Computed values

YLuNi2In4 (Amm2)
functional: SOGGA
V/N: 20 Å3/atom

tetragonal MgNaSb (P4/nmm)
functional: DFT-r2SCAN
cell parameter a: 4.641 Å
c: 7.635 Å
lab value: a = 4.653 Å

6H hexagonal perovskite Ba3O9SrTa2, V_Ta⁰, 30-atom supercell, referenced to the pure elements
functional: DFT (LDA)
remark: doubtful: it includes the strain energy of another functional's geometry
defect formation enthalpy ΔH_f: 17.0 eV

rhombohedral CdCs2K2P2 (R-3m), Cs_K⁰, cell size N_atoms = 49
functional: DFT-HSE06
mean outward displacement of first-shell atoms from the defect site: 0.069 Å
largest displacement of a host atom: 0.143 Å

tetragonal EuFe2Si2 (I4/mmm), La_Eu, substituted fraction x = 1/5
functional: DFT-r2SCAN
remark: doubtful
substitutional energy: -0.3 eV

tetragonal Cu4Pt5 (I4/mmm), (100) facet, film 4.0 angstroms in thickness
functional: DFT-PBEsol
surface formation energy: 2.0 J/m²

AlSb (Cm)
functional: DFT-HSE06
remark: doubtful: it includes the strain energy of another functional's geometry
formation energy per atom: 0.1 eV atom⁻¹
lab value: AlSb (F-43m): formation enthalpy -50.4 kJ/mol (298 K)

orthorhombic AlGa3Y4 (Pmm2), Y_Ga⁰ (site 3 of 3), cell size N_atoms = 32
functional: r2SCAN+SOC
density of electronic states g(E) within roughly 0.4 eV on either side of the Fermi level: 0.753 states/eV per atom

orthorhombic GeMoZr (Pnma), (001) facet, film 4.1 angstroms in thickness
functional: HSE12s
computed energy band gap: 0.0 eV

triclinic AlCu4In3Se8 (P1), Zn_In (site 1 of 3), substituted fraction x = 1/6
functional: DFT (LDA)
remark: doubtful: it includes the strain energy of another functional's geometry
substitutional energy: 0.0 eV

trigonal HfP2Sb2Zr3 (P3m1), V_Zr⁰ (site 1 of 3), cell size N_atoms = 32
functional: DFT-HSE06
density of electronic states g(E) within roughly 0.4 eV on either side of the Fermi level: 0.366 states/eV per atom

alpha-GeS, Si_S, with 6.25% silicon
functional: HISS
remark: doubtful
computed largest eigenvalue gap in the neighborhood of the Fermi level: 0.744 eV
lab value: undoped GeS (orthorhombic, Pnma): band gap 1.65 eV (direct)

PbTe2 (Pa-3), (001) surface, 7.6 Å film
functional: DFT-r2SCAN
mean nearest-neighbour distance: 2.834 Å
geometric slab thickness excluding atomic radii: 5.152 Å
shortest interatomic contact: 2.751 Å

tetragonal CoFe7 (I4/mmm)
functional: DFT-PBEsol
density of electronic states g(E) within roughly 0.2 eV on either side of the Fermi level: 0.876 states/eV per atom
spin polarization near the Fermi level: 33.70 %
Voigt–Reuss–Hill shear modulus: 100.3 GPa
aggregate Young's modulus Y (VRH): 258.8 GPa
single-crystal elastic constant C11: 351.5 GPa
single-crystal elastic constant C12: 109.8 GPa

monoclinic Mo5S6Se4 (Cm), ultrathin sheet, thickness of 2 layers
functional: HSE06+D3(BJ)
ionization potential: 5.7 eV

Cs2MnSe2 (Ibam), neutral Mn vacancy, 30-atom cell
functional: DFT-r2SCAN
remark: not the ground state
mean outward displacement of first-shell atoms from the defect site: 0.292 Å
largest displacement of a host atom: 0.515 Å